First-principles data

With r²SCAN, we obtain for K6NiCrS6 (space group Cm, no. 8) a cell volume per atom of 28.1 Å3/atom.
With r²SCAN, we obtain for Ba3Si4B4O17 (space group P1, no. 1) a cell volume per atom of 12.2 Å3/atom.
With GGA-PBE, we obtain for SrRu2Si2 (space group I4/mmm, no. 139) a cell volume per atom of 18.5 Å3/atom.
Calculations on KYS2 (space group R-3m) with r²SCAN yield a cell volume per atom of 25.9 Å3/atom. Experiment gives it a volume of 25.54 Å³/atom (293 K, diffraction).
With r²SCAN+U, we obtain for AlCrF5 (space group C2/m, no. 12) a cell volume per atom of 13.2 Å3/atom.
With r²SCAN+D4, we obtain for (SF2)(N3S3F3) (space group P1, no. 1) a cell volume per atom of 16.3 Å3/atom.
With r²SCAN+D4, we obtain for Sb(NH3)Cl5 (space group Cm, no. 8) a cell volume per atom of 22.6 Å3/atom.
With r²SCAN, we obtain for Ho3Hg (space group P6_3/mmc, no. 194) a cell volume per atom of 26.9 Å3/atom.
Calculations on RbAuI2 (space group P6222) with GGA-PBE yield a cell volume per atom of 86.2 Å3/atom.
With r²SCAN, we obtain for tricobalt tetrasulfide (space group P-3m1, no. 164) a cell volume per atom of 17.1 Å3/atom. Measurements on Co3S4 (Fd-3m) find a volume of 14.84 Å³/atom (diffraction).
With r²SCAN, we obtain for Si(CN2)2 (space group P-4n2) a cell volume per atom of 17.6 Å3/atom.
With r²SCANh, we obtain for RbSb(AsO4)2 (space group P-3, no. 147) a cell volume per atom of 16.0 Å3/atom.
With r²SCAN, we obtain for YMn3O6 (space group C2/m, no. 12) a cell volume per atom of 11.5 Å3/atom.
Calculations on Li3MnSnP3 (space group Pmmn, no. 59) with r²SCAN yield a cell volume per atom of 18.7 Å3/atom.
With r²SCAN+U, we obtain for NaCo4O5 (space group Pm, no. 6) a cell volume per atom of 9.6 Å3/atom.
With r²SCAN, we obtain for Cs3As5O9 (space group P31m, no. 157) a cell volume per atom of 22.7 Å3/atom. As measured, Cs3As5O9 (P31m) has a volume of 21.95 Å³/atom (diffraction).
With r²SCAN, we obtain for Al2O(CN2)2 (space group P6_3/mmc, no. 194) a cell volume per atom of 10.1 Å3/atom.
Calculations on LuSc2O3Cl3 (space group Pmmn, no. 59) with r²SCAN+rVV10 yield a cell volume per atom of 19.1 Å3/atom.
With r²SCAN, we obtain for B6S (space group Pmna, no. 53) a cell volume per atom of 9.0 Å3/atom.
Calculations on ErPdZn (space group P-62m, no. 189) with GGA-PBE yield a cell volume per atom of 19.4 Å3/atom.
With r²SCAN, we obtain for U6Si5 (space group C2/m, no. 12) a cell volume per atom of 18.5 Å3/atom.
With r²SCAN+U, we obtain for Ba2LuWO6 (space group I4/mmm, no. 139) a cell volume per atom of 14.6 Å3/atom.
With r²SCAN+rVV10, we obtain for NbI4F (space group I4/m, no. 87) a cell volume per atom of 33.5 Å3/atom.
With HSE06+D3, we obtain for antimony sulfoiodide (space group Pnma, no. 62) a cell volume per atom of 27.8 Å3/atom. As measured, it has a volume of 29.73 Å³/atom (diffraction).
Calculations on ZrTiN2I2 (space group Pmm2, no. 25) with r²SCAN+rVV10 yield a cell volume per atom of 22.5 Å3/atom.
Calculations on Ag3SbS4 (space group I-42m, no. 121) with r²SCAN yield a cell volume per atom of 24.2 Å3/atom.
With r²SCAN, we obtain for Co7Ge (space group Cmmm, no. 65) a cell volume per atom of 11.3 Å3/atom.
Calculations on titanium(III) sulfide (space group Cmc2_1, no. 36) with r²SCAN yield a cell volume per atom of 17.5 Å3/atom.
With r²SCAN+U+rVV10, we obtain for TiVBr6 (space group P1, no. 1) a cell volume per atom of 28.3 Å3/atom.
With r²SCAN+U, we obtain for Cs3CrF5 (space group P4/mmm, no. 123) a cell volume per atom of 21.5 Å3/atom.
With r²SCAN, we obtain for KRh2S2 (space group I4/mmm, no. 139) a cell volume per atom of 19.9 Å3/atom.
Calculations on MgZr2N3 (space group Immm) with r²SCAN yield a cell volume per atom of 11.6 Å3/atom.